Computed values

## MgY₂AlN (P4/mmm), C substituting for N (CN), substitution level 1/8
r²SCAN results
unit cell dimension a: 4.818 Å
c-axis length: 4.293 Å
⟨dNN⟩ (dopant site, 6-fold coordination): 2.329 Å
volume change per atom: 0.824 %

## LiP (lithium monophosphide) (P2₁/c), Ca substituting for Li (CaLi) (9-fold site), substitution level 1/32
r²SCAN results
unit cell dimension a: 5.627 Å
b: 4.989 Å
c-axis length: 10.27 Å
⟨dNN⟩ (dopant site, 9-fold coordination): 2.939 Å
volume change per atom: 1.846 %

## Mg₃Nb₆O₁₁ (P3̄m1), As substituting for O (AsO) (next to 1 Mg and 3 Nb), substitution level 1/22
r²SCAN results
unit cell dimension a: 6.098 Å
c-axis length: 7.604 Å
⟨dNN⟩ (dopant site, 4-fold coordination): 2.498 Å
volume change per atom: 3.491 %

## Ca₃PtGa₃Sn₂ (P31m)
r²SCAN results
unit cell dimension a: 7.245 Å
c-axis length: 4.452 Å

## ordered Ta₀.₅Nb₀.₅W₃ (Pmmm)
r²SCAN results
unit cell dimension a: 3.197 Å
b: 4.518 Å
c-axis length: 9.043 Å
density: 17.50 g/cc
nearest-neighbor distance averaged over all atoms: 2.751 Å
mean separation ⟨d⟩ between tantalum and its 8 closest neighbors: 2.779 Å

## Ti₅Te₄ (I4/m), Ta substituting for Ti (TaTi) (12-fold site), substitution level 1/15
r²SCAN results
unit cell dimension a: 10.21 Å
c-axis length: 3.748 Å
⟨dNN⟩ (dopant site, 12-fold coordination): 2.924 Å
volume change per atom: 0.049 %

## PtIn₂ (Fm3̄m), Li substituting for In (LiIn), substitution level 1/16
r²SCAN results
unit cell dimension a: 6.389 Å
⟨dNN⟩ (dopant site, 4-fold coordination): 2.813 Å
volume change per atom: -0.692 %

## Co₄Ag₅Cu₃ (P3m1)
GGA-PBEsol results
unit cell dimension a: 2.672 Å
c-axis length: 26.02 Å

## BiSeI (bismuth selenoiodide) (Pnma)
r²SCAN results
unit cell dimension a: 8.959 Å
b: 4.258 Å
c-axis length: 11.03 Å
density: 6.550 g/cc
nearest-neighbor distance averaged over all atoms: 2.889 Å
mean separation ⟨d⟩ between iodine and its 2 closest neighbors: 3.232 Å
measured: a = 8.707, b = 4.22, c = 10.584 Å (on the paper's own axes), density 7.16 g/cm³ (298 K, X-ray)

## Mg₂Pt₆B (Fm3̄m), Cd substituting for Mg (CdMg), substitution level 1/8
r²SCAN results
unit cell dimension a: 8.097 Å
⟨dNN⟩ (dopant site, 12-fold coordination): 2.890 Å
volume change per atom: 0.542 %

## ordered LaP₀.₂₅As₀.₂₅Sb₀.₅ (P2/m)
r²SCAN results
unit cell dimension a: 7.750 Å
b: 4.474 Å
c-axis length: 7.812 Å

## FeCo7Ni4 (Cm), Mn substituting for Ni (next to 3 Co, 2 Fe and 7 Ni), 1 in 12
GGA-PBEsol results
unit cell dimension a: 12.81 Å
b: 2.456 Å
c-axis length: 8.025 Å
⟨dNN⟩ (dopant site, 12-fold coordination): 2.478 Å
volume change per atom: 0.432 %

## TiCo₃ (C2/m), Ta substituting for Ti (TaTi) (site 1 of 2), substitution level 1/9
r²SCAN results
remark: doubtful
unit cell dimension a: 8.810 Å
b: 5.065 Å
c-axis length: 6.929 Å
⟨dNN⟩ (dopant site, 12-fold coordination): 2.572 Å
volume change per atom: 0.216 %

## Mn4NiPd19Ga4 (I4/mmm)
r²SCAN results
unit cell dimension a: 8.006 Å
c-axis length: 13.47 Å

## Ta₄Cr (I4/m)
r²SCAN results
unit cell dimension a: 7.279 Å
c-axis length: 3.169 Å
density: 15.34 g/cc
nearest-neighbor distance averaged over all atoms: 2.690 Å
separation of the closest pair of atoms: 2.690 Å

## Ba5Nb4O15 (P-3m1), V substituting for Nb (6-fold site), 1 in 4
r²SCAN results
unit cell dimension a: 5.778 Å
c-axis length: 11.77 Å
⟨dNN⟩ (dopant site, 6-fold coordination): 1.958 Å
volume change per atom: -1.243 %

## LaCuZnGa₂ (I4̄m2), Co substituting for Cu (CoCu), substitution level 1/5
r²SCAN results
unit cell dimension a: 4.295 Å
c-axis length: 10.26 Å
⟨dNN⟩ (dopant site, 4-fold coordination): 2.487 Å
volume change per atom: -0.014 %

## Na₂SrO₂ (P3̄m1)
HSE results
unit cell dimension a: 3.751 Å
c-axis length: 6.181 Å
density: 3.651 g/cc
nearest-neighbor distance averaged over all atoms: 2.382 Å
separation of the closest pair of atoms: 2.327 Å

## InSiTe3 (P-31m)
r²SCAN+rVV10 results
unit cell dimension a: 7.092 Å
c-axis length: 7.231 Å

## Ta₃WIr₄ (Pmmm)
r²SCAN results
unit cell dimension a: 3.879 Å
b: 3.999 Å
c-axis length: 8.046 Å

## Co₂Al₅ (P6₃/mmc), Rh substituting for Co (RhCo) (6-fold site), substitution level 1/8
r²SCAN results
unit cell dimension a: 7.673 Å
c-axis length: 7.545 Å
⟨dNN⟩ (dopant site, 6-fold coordination): 2.405 Å
volume change per atom: 1.936 %

## NbCrSi (P6̄2m)
GGA-PBEsol results
unit cell dimension a: 6.584 Å
c-axis length: 3.280 Å
density: 6.998 g/cc
nearest-neighbor distance averaged over all atoms: 2.459 Å
separation of the closest pair of atoms: 2.342 Å
measured: a = 6.597, c = 3.354 Å (Fe2P type), density 6.6 g/cm³ (Fe2P type, direct density measurement)

## Ti₃Si₅C₈ (R3m), Ge substituting for C (GeC) (site 5 of 8), doped with 3.12% germanium
GGA-PBEsol results
unit cell dimension a: 3.171 Å
c-axis length: 63.33 Å
⟨dNN⟩ (dopant site, 4-fold coordination): 2.241 Å
volume change per atom: 2.149 %

## Ti2SbS (R3m), Ge substituting for Sb, 1 in 16
r²SCAN results
unit cell dimension a: 3.558 Å
c-axis length: 19.32 Å
⟨dNN⟩ (dopant site, 6-fold coordination): 2.751 Å
volume change per atom: -0.593 %

## IrCoPt (I4mm)
r²SCAN results
unit cell dimension a: 2.698 Å
c-axis length: 11.18 Å

## Co₃N (tricobalt nitride) (P6₃22), As substituting for Co (AsCo), substitution level 1/18
r²SCAN results
remark: doubtful
unit cell dimension a: 4.695 Å
c-axis length: 4.160 Å
⟨dNN⟩ (dopant site, 2-fold coordination): 2.220 Å
volume change per atom: 5.066 %

## Li2InGaSe4 (I-4), Pb substituting for Ga, 1 in 5
r²SCAN results
unit cell dimension a: 5.952 Å
c-axis length: 11.48 Å
⟨dNN⟩ (dopant site, 4-fold coordination): 2.788 Å
volume change per atom: 2.370 %

## monoclinic wolframite scandium niobate, As substituting for Sc (AsSc), substitution level 1/4
HSE results
unit cell dimension a: 4.838 Å
b: 5.684 Å
c-axis length: 5.155 Å
⟨dNN⟩ (dopant site, 6-fold coordination): 2.176 Å
volume change per atom: 2.143 %

## Ti₅TaCo₆ (Cmmm)
r²SCAN results
unit cell dimension a: 4.241 Å
b: 12.72 Å
c-axis length: 6.018 Å
density: 7.917 g/cc
nearest-neighbor distance averaged over all atoms: 2.587 Å
separation of the closest pair of atoms: 2.582 Å

## L12 TiPt₃ (Pm3̄m), Sn substituting for Ti (SnTi), doped with 25% tin
r²SCAN results
unit cell dimension a: 3.948 Å
⟨dNN⟩ (dopant site, 12-fold coordination): 2.843 Å
volume change per atom: 2.070 %

## ScAl₂B₃N₆ (Cm), O substituting for N (ON) (site 3 of 6), doped with 5.56% oxygen
GGA-PBEsol results
unit cell dimension a: 11.02 Å
b: 2.846 Å
c-axis length: 6.756 Å
⟨dNN⟩ (dopant site, 2-fold coordination): 1.638 Å
volume change per atom: 0.629 %

## A15 Mo₃Al, Nb substituting for Al (NbAl), doped with 12.5% niobium
r²SCAN results
unit cell dimension a: 4.970 Å
⟨dNN⟩ (dopant site, 12-fold coordination): 2.809 Å
volume change per atom: 1.251 %